Calculated properties

In experiments on unstrained Ba2BiSbO6 (R-3), the volume is 15.66 Å³/atom (diffraction). According to vdW-DF2, Ba2BiSbO6 (R-3) (-0.5% biaxial strain in the (0001) plane) has a V/N of 16.9 Å^3/atom.